| Compound | Space group | System | experiment | Functional | Remark | Result |
|---|---|---|---|---|---|---|
| W$_2$K$_2$O$_7$ | P2$_1$/c | - | volume = 14.36 Å³/atom (diffraction) | DFT (PBEsol) | - | mean atomic volume 14.6 Å³/atom |
| SrCoGe2 | R-3m | neutral Ge vacancy, 32-atom cell, from the pure elements | - | PET-OMat-S (machine-learned potential) | - | formation energy 1.50 eV |
| TaCu$_2$LiS$_4$ | P$\bar{4}$2m | - | - | WC | - | formation enthalpy -0.81 eV/atom |
| Y$_2$NO | R$\bar{3}$m | substitutional As on the N site (AsN), 1 out of 7 | - | HSEsol | - | electronic density of states near the Fermi level (within about 0.4 eV) 0.223 states/eV per atom |
| Co$_2$P$_2$O$_7$ | P2$_1$/c | (010)-oriented surface, 4.8 Å thick layer | - | hybrid DFT (HSE06) | not the ground state | calculated band-gap energy 4.20 eV |
| Al$_2$CuNiLa | P4/nmm | (100)-oriented surface, 6.3 Å thick layer | - | SevenNet-0 (machine-learned potential) | - | surface energy per unit area 1.06 J/m^2 |
| Mg3ZrIr4 | P4/mmm | neutral Zr vacancy, 32-atom cell | - | hybrid DFT (HSE06) | - | electronic density of states near the Fermi level (within about 0.4 eV) 0.335 states/eV per atom |
| YbAl2Ge2 | P-3m1 | - | - | hybrid DFT (HSE06) | - | calculated band-gap energy 0.00 eV |